| Formula | Symmetry | Method | Calculated band-gap energy [eV] | expt. |
|---|---|---|---|---|
| sulvanite-type copper tantalum selenide | P-43m | PBE0 | 3.26 | band gap = 2.36 eV (powder, optical measurement) |